compound; symmetry; case; theory; remark; result; measured
Ba2FeBiO6(110) surface; Fm-3m, #225; 5.8-Å-thick slab; r²SCAN; not the ground state; γ_surf 0.62 J m-2; -
sodium metagallate(110) surface; I-42d, #122; 7.3-Å-thick slab; MS1; -; E_vac − E_CBM 2.94 eV; -
La6GeTe3S2; C2/m, #12; iodine at the tellurium position (site 2 of 2), 1 out of 9; r²SCAN; -; "cell parameter a 7.574 Å; cell parameter along the b axis 13.09 Å; lattice parameter c 7.869 Å; ⟨d⟩ from the doped site to its 6 NNs 3.369 Å; atomic volume change ΔΩ/Ω0 0.138 %"; -
CoPt3; I4/mmm, #139; -; r²SCAN; -; average volume per atom 14.5 A^3/atom; CoPt3 (Pm-3m): volume = 14.06 Å³/atom (diffraction)
Cr2RhN(11-20) surface; R3m, #160; 8.0-Å-thick slab; r2SCAN+rVV10; -; work function Φ 4.47 eV; -
PtAu3; -; thin film exposing the (110) face, parent-cubic {100} orientation, thickness of about 8 Å, with replacement of the outermost gold by silver; LDA; -; density of states N(E) averaged over approximately EF ± 0.2 eV 0.397 states/eV per atom; -
SrCa3Sn2O8; Amm2, #38; -; WC; doubtful: it includes the strain energy of another functional's geometry; formation energy per atom -2.44 eV/atom; -
Cr3CAs(110) surface; Cmcm, #63; 8.4-Å-thick slab; HSE06; not the ground state; computed bandgap 0.00 eV; -
Ca2PdAu; Fm-3m; (110) surface, 12.5 Å film; LDA; doubtful: it includes the strain energy of another functional's geometry; γ_surf 0.85 J m-2; -
NbFe; Pm-3m, #221; -; PBEsol; -; "density of states N(E) averaged over approximately EF ± 0.4 eV 0.965 states/eV per atom; spin polarization near the Fermi level 49.71 %; maximum local spin moment 1.165 μ_B"; -
Mg2PtSn; P4/mmm, #123; -; PBEsol; doubtful; density of states N(E) averaged over approximately EF ± 0.2 eV 0.325 states/eV per atom; -
MgZn7SSe7; Cm, #8; neutral sulfur self-interstitial, 32-atom simulation cell; HSE06; -; "computed width of the largest electronic gap close to EF 2.419 eV; computed E_gap (HOMO-LUMO) 2.419 eV"; -
magnesium orthovanadate; Cmce, #64; sodium at the vanadium position, 1 out of 4; r²SCAN; -; "M_tot per cell 2 μ_B; maximum local spin moment 0.735 μ_B"; -
Bi2Sn3As6; Cm, #8; aluminum at the tin position (site 1 of 3), 1 out of 9; HSE06; -; density of states N(E) averaged over approximately EF ± 0.4 eV 0.194 states/eV per atom; -
WRhNi6; I4/mmm, #139; -; PBEsol; -; "cell parameter a 3.644 Å; lattice parameter c 13.76 Å; density ρ 11.61 g/cm3; mean NN distance 2.472 Å; minimum nearest-neighbour distance 2.445 Å"; -
Co2Cu5; I4/mmm, #139; -; PBEsol; -; "vt (polycrystal) 2.805 km s⁻¹; θD from elastic constants 419.9 K"; -
Ti4CoCu3(100) surface; I4mm, #107; 10.7-Å-thick slab; r²SCAN; -; γ_surf 1.88 J m-2; -
M-yttrium orthotantalate; C2/c, #15; bromine at the oxygen position (3-fold site), 1 out of 16; rev-vdW-DF2; doubtful: differences from other cells or methods may come from unequal k-meshes, smearings or other settings; maximum local spin moment 0.433 μ_B; -
RbFeS2; Immm, #71; nickel at the iron position, 1 out of 8; r²SCAN; -; "cell parameter a 5.420 Å; cell parameter along the b axis 6.911 Å; lattice parameter c 11.50 Å; ⟨d⟩ from the doped site to its 4 NNs 2.193 Å; atomic volume change ΔΩ/Ω0 -0.547 %"; -
BaYCuTe3; Cmcm, #63; arsenic at the tellurium position (6-fold site), 1 out of 18; r²SCAN; -; "cell parameter a 4.405 Å; cell parameter along the b axis 14.93 Å; lattice parameter c 11.44 Å; average distance from the dopant site to its nearest neighbor 2.408 Å; atomic volume change ΔΩ/Ω0 -0.812 %"; -
Ti4Cu2O; Fd-3m, #227; silver at the copper position, 1 out of 8; PBEsol; -; "density of states N(E) averaged over approximately EF ± 0.4 eV 0.904 states/eV per atom; spin polarization near the Fermi level -2.09 %; M_tot per cell 1.309 μ_B; maximum local spin moment 0.100 μ_B"; -
ScPdIn2; -; thin film exposing the (001) face, about 11 Å thick, orientation given in the ordered crystal's axes, with tin in place of the outermost indium; BEEF-vdW; -; work function Φ 4.56 eV; -
TaVSi; P-62m; -; PBEsol+DMFT; -; "largest paramagnetic-state d-shell local moment at long times 0.541 μ_B; maximum instantaneous local moment of a d shell 1.912 μ_B; mass enhancement factor 1.403"; -
Ti2CrCN2; I4mm, #107; -; HSE06; not the ground state; "density of states N(E) averaged over approximately EF ± 0.4 eV 0.179 states/eV per atom; spin polarization near the Fermi level -34.21 %; maximum local spin moment 2.503 μ_B"; -
In5Al2P4Sb3; Cm, #8; neutral vacancy on the antimony sublattice (next to 4 In), 42-atom simulation cell; HSE06; -; "computed width of the largest electronic gap close to EF 0.382 eV; computed E_gap (HOMO-LUMO) 0.000 eV"; -
cubic CaAuBi(110) surface; -; 9.7-Å-thick slab; r2SCAN+SOC; -; VBM depth below vacuum 3.50 eV; -
HfZr3Se6Te2; Cm, #8; -; rev-vdW-DF2; -; computed E_gap (HOMO-LUMO) 0.000 eV; -
TaRuRhGe; I-4m2, #119; -; HSE06; -; computed bandgap 0.00 eV; -
rhombohedral LaGaO3; R-3c; Mo substituting for Ga, 1 in 8; HSEsol; -; "computed E_gap (HOMO-LUMO) 3.011 eV; M_tot per cell 3 μ_B; maximum local spin moment 1.811 μ_B"; -
Zn2Cd2SSeTe2; P-4, #81; -; r²SCAN; -; average volume per atom 27.6 A^3/atom; -
rock-salt hafnium mononitride; -; gadolinium at the hafnium position, 1 out of 16; PBEsol; -; "density of states N(E) averaged over approximately EF ± 0.4 eV 0.296 states/eV per atom; spin polarization near the Fermi level -2.69 %; M_tot per cell 6.683 μ_B; maximum local spin moment 6.671 μ_B"; -
Cd3ZnS4; R3m; Hg substituting for Zn, 1 in 4; PBEsol; -; substitutional energy 1.03 eV; -